Simulation summary

Formula  Symmetry  Method  Remark  Calculated electronic band gap [eV]  expt.
Sc₂NbNi₉  P4/mmm  r²SCAN  -  0.00  -
Mg₂SnSe₄  Pnma  DD-r²SCANH with spin-orbit coupling  -  2.64  -
Zn₂Ge₃O₈  P4₃32  HSE  -  4.58  -
HoTaN₂  P6₃/mmc  r²SCAN  4f levels left out  0.00  -
HfMn₄P₂  P4₂/mnm  r²SCAN  -  0.00  -
Sc₃InO₆  R3̄  r²SCAN  -  4.64  -
WTe7S16  R-3m  HSE06+D3  -  0.00  -
Sc2PbN  P63/mmc  HSE  -  0.00  -
Tl2SnAs2O6  R-3m  HSE  -  3.44  -
Ag₂HgSnSeS₃  Pc  HSE  -  1.07  -
La₃Co₄Si₄  Immm  r²SCAN  -  0.00  -
MgZn₁₅Ge₁₆As₈P₂₄  P1  r²SCANh  -  1.87  -
NiB₄  R3̄m  r²SCAN+rVV10  -  0.00  -
TlSrO₂  Cmmm  HSE  -  0.73  -
Ca5Sb2Te2  R-3m  HSE  -  1.90  -
PdGe₂  I4/mcm  r²SCAN  -  0.00  -
Ag₁₆Cu₈RuP₇Se₃₂  P1  HSE  -  0.69  -
AuZnGa  F4̄3m  r²SCAN  -  0.00  -
Cd₂AuAlS₄  I4̄2m  DD-RSH-CAM with spin-orbit coupling  -  2.26  -
CuMgInTe₃  Cm  HSE  -  1.41  -
CdBeS₂  Pna2₁  HSE  -  3.60  -
ZrW2O8  P213  HSE  -  5.20  band gap = 4.0 eV
AgZn2BO4  I-42m  an optimally tuned hybrid with spin-orbit coupling  -  2.74  -
K₂U₇O₂₂  Pbam  HSE  -  3.45  -
KNa₂CuO₂  I4mm  HSE  -  3.28  -
Ca₃Al₂Si₃O₁₂  Ia3̄d  r²SCAN  -  5.87  -
BiF4  I41/amd  HSE  -  0.00  -
β-Ga₂Se₃  Cc  an optimally tuned hybrid with spin-orbit coupling  -  2.50  band gap = 1.98 eV (β, 300 K, electrical)
Cs₂HgF  C2/m  r²SCAN+rVV10  -  0.00  -
InP  -  HSEsol  -  1.41  band gap = 1.35 eV (cubic (-43m))
Sc4Sb3  I-43d  HSE  -  0.00  -
Cd2ZnTe3  Cc  HSE  -  1.70  -